First-principles data

With HSE06 hybrid DFT, we obtain for V3WGa2C2 (space group P3m1) a calculated band gap of 0.00 eV.
Calculations on WVC2 (space group P31m) (on the lattice of WTiC2) with r2SCAN meta-GGA yield a DOS near E_F (about ±0.4 eV) of 0.361 states/eV per atom.
Calculations on CuCNSe (space group P6_3mc) (on the lattice of CuCNS) with GGA-PBEsol (remark: without LO-TO splitting) yield an ω_max(Γ) of 2252 cm^-1.
With PBE0, we obtain for CdI2-type hafnium diselenide (+4.5% shear strain between [1-100] and [0001]) a calculated band gap of 1.77 eV. In the lab, unstrained HfSe2 (P-3m1) shows a band gap of 1.1 eV.
With GGA-PBEsol, we obtain for layered perovskite strontium orthotitanate (+2.25% shear strain between [001] and [110]) a softest optical mode frequency at q = 0 (negative if unstable) of 113.9 cm^-1, an average κ_L at 300 K of 5.292 W/(m K), a lattice thermal conductivity κ_⊥ (normal to c) at 300 K of 5.719 W/(m K), a c-axis lattice thermal conductivity at 300 K of 4.436 W/(m K) and a direction-averaged lattice contribution to the thermal conductivity at 300 K with every element isotopically pure of 5.308 W/(m K). Experimentally, Sr2TiO4 (I4/mmm) has a thermal conductivity of 2.9 W/(m K) (film, 200 nm, along c, 295 K, time-domain thermoreflectance).
With GGA-PBEsol, we obtain for Ta2HfSi3C6 (space group P3m1) a formation enthalpy of 0.02 eV per atom.
Calculations on MgPb2HgTe4 (space group Pm) with r2SCAN meta-GGA yield a formation enthalpy of -0.48 eV per atom.
With GGA-PBEsol, we obtain for InVSe2 (space group P-6m2) (+0.75% shear strain between [0001] and [1-100]) (remark: without LO-TO splitting) an ω_max(Γ) of 384 cm^-1.
With r2SCAN meta-GGA, we obtain for NaLaVO4 (space group P4/nmm) (remark: not the ground state) a highest spin magnetic moment among all atomic sites of 0.767 Bohr magnetons.
Calculations on Cs2Na2Mg4Sb3As (space group I4mm) with optPBE-vdW yield an atomic volume of 33.5 Å³/atom.
Calculations on V2Pd (space group Fmmm) with r2SCAN meta-GGA yield an atomic volume of 13.7 Å³/atom.
With GGA-PBEsol, we obtain for Na2TiTeO6 (space group R3) (-0.8% biaxial strain in the (0001) plane) an atomic volume of 12.3 Å³/atom.
Calculations on Cd2MnS3 (space group P63mc) (+3% biaxial strain in the (11-20) plane) with PBE0 (remark: not the ground state) yield a highest spin magnetic moment among all atomic sites of 4.541 Bohr magnetons.
With r2SCAN meta-GGA, we obtain for Pt3Rh (space group P-6m2) (on the lattice of Pt3Au) a DOS near E_F (about ±0.2 eV) of 1.276 states/eV per atom, a mean magnitude of the group velocity on the Fermi surface of 3.918 10⁵ m/s, a spin polarization near the Fermi level of -3.20 %, a highest spin magnetic moment among all atomic sites of 1.346 Bohr magnetons, a directionally averaged bare plasma frequency of 7.008 eV and an ab-plane unscreened plasma frequency of 7.524 eV.
Calculations on SrFeCoSi2 (space group I-4m2) (+0.75% biaxial strain in the (001) plane) with GGA-PBEsol yield a DOS near E_F (about ±0.2 eV) of 0.601 states/eV per atom, a total energy per atom referenced to zero strain of 1.323 meV/atom and a mean in-plane stress (negative in compression) of 1.790 GPa.
With r2SCAN+rVV10, we obtain for cubic cadmium peroxide a calculated band gap of 1.83 eV.
With HSE06 hybrid DFT, we obtain for SnZr3CGe3 (space group P3m1) an atomic volume of 20.7 Å³/atom.
Calculations on SnZnSe2 (space group P6_3mc) with r2SCAN+rVV10 yield an electron effective mass m* of 0.39 m0.
With r2SCAN+D3(BJ), we obtain for Hf4ZrS9Te (space group P3m1) (-1.5% uniaxial strain along [11-20]) a softest optical mode frequency at q = 0 (negative if unstable) of 12.57 cm^-1.
Calculations on TbRu2B2 (space group I4/mmm) (-1.5% uniaxial strain along [110], other dimensions held) with r2SCAN meta-GGA yield a DOS near E_F (about ±0.2 eV) of 1.240 states/eV per atom, a spin polarization near the Fermi level of -61.99 % and a highest spin magnetic moment among all atomic sites of 6.001 Bohr magnetons.
Calculations on Sn5SSe2Te2 (space group R3m) with DFT-LDA (remark: doubtful: it includes the strain energy of another functional's geometry) yield a formation enthalpy of -0.38 eV per atom.
Calculations on KCoS2 (space group R3m) with GGA-PBEsol yield an electron effective mass m* of 0.48 m0.
Calculations on Si4Ge3Sn (space group Cm) with MACE-MPA-0 (machine-learned potential) yield a formation enthalpy of 0.14 eV per atom.
Calculations on CrRh4 (space group I4/m) (+1% uniaxial strain along [100]) with GGA-PBEsol yield an atomic volume of 13.2 Å³/atom.
Calculations on ScBr2I (space group Cmcm) with GGA-PBEsol yield a bulk modulus B_0 of 11 GPa.
With GGA-PBEsol, we obtain for CuAl3As2Se2 (space group P-4m2) a calculated direct gap E_g,dir of 0.922 eV.
Calculations on Au7Si (space group Fm-3m) with GGA-PBEsol yield a bulk modulus B_0 of 163 GPa.
Calculations on SnSiGe2 (space group P3m1) (at 4.5 GPa) with PBEsol+SOC yield an atomic volume of 23.5 Å³/atom.
Calculations on BaCaAg2AsP (space group C2/m) with r2SCAN meta-GGA (remark: doubtful) yield an electron effective mass m* of 0.65 m0.
With GGA-PBEsol, we obtain for SrCuP (space group F-43m) a softest optical mode frequency at q = 0 (negative if unstable) of 66.91 cm^-1.
Calculations on zircon-type lutetium orthovanadate (-1.2% uniaxial strain along [001]) with HSE06 hybrid DFT yield a calculated band gap of 4.52 eV. When unstrained LuVO4 (I41/amd) is measured, the band gap is 3.87 eV (luminescence excitation spectra).
With vdW-DF-cx, we obtain for Cs2LiAlCl6 (space group Fm-3m) (+2.25% biaxial strain in the (111) plane) a calculated band gap of 3.77 eV.